DFT results

C12H11Cl3CoN6 (space group P-1), at 0.5 GPa by r²SCAN+rVV10 -> maximum spin magnetic moment on a single atom 2.463 Bohr magnetons
MnPt2Sb (space group Fm-3m) by PET-OMat-S (machine-learned potential) (remark: without LO-TO splitting) -> highest optical phonon frequency at Γ 154 cm^-1
Mo4GaGeC2 (space group P-6m2) by r²SCAN -> density 8.579 g/cm³, nearest-neighbor distance averaged over all atoms 2.271 Å, cell parameter a 3.107 Å, cell length c 12.74 Å, average distance from the Mo site to its 3 nearest neighbors 2.123 Å
Ca3Hg2AsP3 (space group Cm) by PBEsol -> D(E) averaged from about 0.2 eV below to about 0.2 eV above EF 0.097 states/eV per atom
TeBiCl (space group P3m1) by rev-vdW-DF2 -> cell volume per atom 33 Å^3/atom
FeCo4Pt (space group P6/mmm) by HSE06 -> net spin moment 1.9 μ_B/atom
EuMg5 (space group C2/m) by MACE-MPA-0 (machine-learned potential) (remark: doubtful: it relaxed to a cell whose proportions differ from the given one's by over 8%) -> isotropic shear modulus μ (Hill approximation) 10.67 GPa, polycrystalline Young's modulus (Hill) 28.56 GPa, energy relative to the P6/mmm phase 44.71 meV per atom, polycrystalline Poisson's ratio ν (Hill average) 0.338, polycrystalline longitudinal sound velocity 3.882 km/s, transverse wave speed cT in a polycrystalline solid 1.919 km/s
Na2Se5 (space group C2/m) by HSE06 -> calculated Eg (direct) 1.612 eV, hole effective mass (harmonic mean over directions) 0.421 m0
Pd (space group Im-3m) by EAM (force field) -> cell volume per atom 15 Å^3/atom; vs expt.: Pd (Fm-3m): volume 14.75 Å³/atom (diffraction)
PbCl2-type CdF2, +3% biaxial strain in the (010) plane by GLLB-SC -> CBM effective mass 0.45 m0; vs expt.: unstrained CdF2 (Fm-3m): electron mass 0.4 m_e
CaFe4Sb12 (space group Im-3), spins ferromagnetic by SCAN -> net spin moment 0.1 μ_B/atom
BaCa2CuSi2O8 (space group P-3m1) by PBEsol -> cell volume per atom 12 Å^3/atom